Computed values

Sr2Mg5Si3 [P4mm, no. 99], neutral Si antisite on the Mg site (Si_{Mg}) (8-fold site), 30-atom cell by r²SCAN+D3(BJ)-ATM -> mean density of states in a window of roughly ±0.4 eV centred on EF 0.236 states/eV per atom
FeN2 [Pnnm, no. 58] by LDA -> mean density of states in a window of roughly ±0.4 eV centred on EF 0.921 states/eV per atom, maximum site-projected spin moment 0.000 μ_B
OsOCl2 [Immm], sheet, 3 layers by r²SCAN+D3(BJ) (remark: doubtful) -> work function φ 5.18 eV
ordered PtSe1.5Te0.5 [P3m1, no. 156], neutral Pt antisite on the Te site (Pt_{Te}) (site 2 of 2), 36-atom cell by HSE06+D3(BJ) (remark: doubtful: the average over energy may be far from the value at the Fermi level itself, and can even change the other way) -> mean density of states in a window of roughly ±0.4 eV centred on EF 0.183 states/eV per atom
ScAgSe2 [P212121], (001) surface, 13.1 Å film by r2SCAN -> conduction band minimum below the vacuum level 4.96 eV
NbMo3N4 [P3m1] by PET-MAD-S 1.6 (machine-learned potential) -> second-order elastic constant C44 186.2 GPa, Poisson's ratio (Voigt–Reuss–Hill average) 0.240
wolframite-type ScNbO4 [P2/c], Ir substituting for Sc, 1 in 8 by RS-DDH -> calculated largest eigenvalue gap in the neighborhood of the Fermi level 3.334 eV, calculated energy separation between the highest filled and lowest empty states 3.334 eV [expt.: undoped ScNbO4 (monoclinic wolframite-type, P2/c): band gap 4.8 eV (powder, UV-vis diffuse reflectance)]
Ga2GeSe [I-42d], (110) surface, 6.1 Å film by HISS -> ionization potential 5.32 eV
(001)-oriented IrInO4 surface [P2/c, no. 13], 5.3 Å film by PBEsol -> γ_surf 1.26 J m-2
(110)-oriented La8AgCu2 surface [C2/m, no. 12], 14.8 Å film by PBEsol -> work function φ 2.76 eV
Sc3Rh2In4 [P-6], Ga substituting for In (12-fold site), 1 in 12 by r2SCAN -> substitutional energy -0.24 eV
Mg8Au3Bi2 [Cmmm, no. 65], neutral Au vacancy defect (Vac_{Au}) (12-fold site), 26-atom cell by PBEsol (remark: doubtful) -> mean density of states in a window of roughly ±0.4 eV centred on EF 0.306 states/eV per atom
stannite Cu2ZnGeS4, Ti dopant on a Zn site (Ti_{Zn}), 1 in 5 by N12 -> calculated largest eigenvalue gap in the neighborhood of the Fermi level 0.603 eV, calculated energy separation between the highest filled and lowest empty states 0.236 eV [expt.: undoped Cu2ZnGeS4 (stannite, I-42m): band gap 2.25 eV (300 K, direct)]
γ-MoC [P-6m2, no. 187], Sn dopant on a Mo site (Sn_{Mo}), 1 in 18 by HSE06 -> mean density of states in a window of roughly ±0.4 eV centred on EF 0.201 states/eV per atom
V2W, (10-10) surface slab, about 11 Å thick ({211} on the underlying cubic axes) by HISS+SOC -> calculated electronic band gap 0.00 eV
CoPtSi [F-43m, no. 216], neutral Si antisite on the Pt site (Si_{Pt}), 24-atom cell by HSEsol -> mean density of states in a window of roughly ±0.4 eV centred on EF 0.227 states/eV per atom